{"formula": "Cu2Sc2SO3", "sg": "Cm", "xc": "PBEsol", "average volume per atom [Å^3/atom]": 13.2}
{"formula": "palladium tetrafluoride", "sg": "I4_1md", "xc": "r²SCAN+SOC", "average volume per atom [Å^3/atom]": 12.6, "observed": "PdF4 (Fdd2): volume = 12.57 Å³/atom (diffraction)"}
{"formula": "ordered Mg0.8Zn0.2Se", "sg": "R3m", "case": "ε_[1-100] = +1.5%, uniaxial", "xc": "HSE06", "average volume per atom [Å^3/atom]": 25.9}
{"formula": "Ag2Au", "sg": "Immm", "xc": "PET-OMAD-S (machine-learned potential)", "average volume per atom [Å^3/atom]": 16.7}
{"formula": "In3ScY2Se6", "sg": "C2/m", "xc": "HSE06", "average volume per atom [Å^3/atom]": 27.7}
{"formula": "LiCa2SrBa", "sg": "P4/mmm", "xc": "PBEsol", "average volume per atom [Å^3/atom]": 45.2}
{"formula": "TaVFe4Ga2", "sg": "I4/mmm", "xc": "PBEsol", "average volume per atom [Å^3/atom]": 11.9}
{"formula": "W3Nb2Ta", "sg": "Amm2", "xc": "PBEsol", "average volume per atom [Å^3/atom]": 16.5}